Computed values

| formula | space group | case | theory | remark | result | experimental value |
|---|---|---|---|---|---|---|
| ZnIrCl6 | R-3, rhombohedral | - | SevenNet-l3i5 (machine-learned potential) | - | atomic volume 21.4 Å^3/atom | - |
| BaEuCu2Se2F2 | P4mm, tetragonal | - | MS-PBEl | - | maximum local spin moment 6.641 μB; median photon energy hν for optical transitions 4.320 eV | - |
| Li2CdSi | F-43m, cubic | - | DFT (r2SCAN) | - | density ρ 4.027 g/cm³; mean nearest-neighbour distance 2.745 angstrom; unit-cell parameter a 6.338 angstrom; mean distance between the cadmium site and the 8 closest atoms 2.745 angstrom | - |
| Pt2CoAl4 | P4/mmm | - | MS1 | - | total magnetic moment per atom 0.21 μB per atom | - |
| AgAlS2 | P3m1 | +1% uniaxial strain along [11-20] | DFT (r2SCAN) | - | ΔE vs. the undeformed cell 0.586 meV per atom; applied uniaxial stress (σ > 0 for tension) 1.085 GPa | - |
| Ni4CoSn | C2/m | - | DFT-PBEsol | - | total magnetic moment per atom 0.40 μB per atom | - |
| IrNiSi | P4/nmm, tetragonal | - | DFT (r2SCAN) | - | atomic volume 12.3 Å^3/atom | - |
| MgPtGa | P-6m2, hexagonal | - | hybrid DFT (HSE06) | doubtful: it includes the strain energy of another functional's geometry | formation energy from the elements -0.75 eV/atom | - |
| ordered MnAl2.5Ga0.5 | Pbam, orthorhombic | - | hybrid DFT (HSE06) | not the ground state | formation energy from the elements -0.09 eV/atom | - |
| Mg2BeZn2Te5 | I-4m2 | -1.6% uniaxial strain along [110] | PET-OMAD-S (machine-learned potential) | - | ΔE vs. the undeformed cell 0.751 meV per atom; applied uniaxial stress (σ > 0 for tension) -0.526 GPa | - |
| BaPb2Te3 | P-3m1, trigonal | - | PET-OMAD-S (machine-learned potential) | - | modulus of rigidity (Hill average) 19.51 GPa; VRH Young's modulus 49.76 GPa; elastic tensor component C11 61.39 GPa; elastic tensor component C12 19.08 GPa; elastic tensor component C13 29.98 GPa; elastic tensor component C33 51.54 GPa | - |
| CaWF6 | Fm-3m, cubic | - | DFT (r2SCAN) | - | atomic volume 18.8 Å^3/atom | - |
| Ni10HgAu | C2/m, monoclinic | under +6.75% shear between [010] and [100] | DFT-PBEsol | - | total magnetic moment per atom 0.40 μB per atom | - |
| NiAs-type NbS | P63/mmc | - | PET-OMat-S (machine-learned potential) | - | modulus of rigidity (Hill average) 100.4 GPa; VRH Young's modulus 252.2 GPa; elastic tensor component C11 260.2 GPa; elastic tensor component C12 112.5 GPa; elastic tensor component C13 125.8 GPa; elastic tensor component C33 308.9 GPa | - |
| InGa3SbAs3 | P1, triclinic | - | LC-ωPBE | - | atomic volume 24.2 Å^3/atom | - |
| CuAlSiTe4 | I-4 | -3% biaxial strain in the (001) plane | M06-HF | - | theoretical E_gap 6.05 eV | - |
| Pd4Ag5 | C2/m | - | vdW-DF | - | atomic volume 17.8 Å^3/atom | - |
| CsRbH2 | P4/mmm | +2.4% biaxial strain in the (110) plane | DFT-PBEsol | - | unit-cell parameter a 3.653 angstrom; lattice parameter c 7.448 angstrom; density ρ 3.685 g/cm³; mean nearest-neighbour distance 3.127 angstrom; shortest Cs nearest-neighbour distance 3.185 angstrom; maximum distance from Cs to its first-shell neighbors 3.260 angstrom | - |
| MgWSe4 | P2/c, monoclinic | - | DFT-PBEsol | - | atomic volume 23.1 Å^3/atom | - |
| Au5Al3 | Cmmm, orthorhombic | - | hybrid DFT (HSE06) | - | atomic volume 16.5 Å^3/atom | - |
| TaMoN2 | P-6m2, hexagonal | - | DFT-PBEsol | - | atomic volume 10.3 Å^3/atom | - |
| Au3GaTe4 | I-42m, tetragonal | - | r2SCAN+D3(BJ)-ATM | - | atomic volume 29.6 Å^3/atom | - |
| Zr2MoSi2 | P4/mbm, tetragonal | under +1.8% shear between [110] and [001] | DFT-PBEsol | - | density of states within about 0.2 eV of the Fermi energy 0.361 states/eV per atom; ΔE vs. the undeformed cell 2.384 meV per atom; shear stress 2.523 GPa | - |
| L10 PtCo | P4/mmm, tetragonal | - | DFT (LDA) | not the ground state | atomic volume 12.4 Å^3/atom | volume 13.34 Å³/atom (diffraction) |